Benchmark for anti-Ruddlesden–Popper Ca4As2O (I4/mmm)

Lattice constant c. Calculations give 15.4 Å with DFT-r2SCAN, 15.28 Å with DFT-PBEsol, 15.43 Å with DFT-HSE06 and 15.49 Å with DFT-PBE. Measurements give 15.449 Å.

Lattice constant a. Calculations give 4.547 Å with DFT-r2SCAN, 4.566 Å with DFT-PBE, 4.508 Å with DFT-PBEsol and 4.538 Å with DFT-HSE06. Experiment gives 4.537 Å.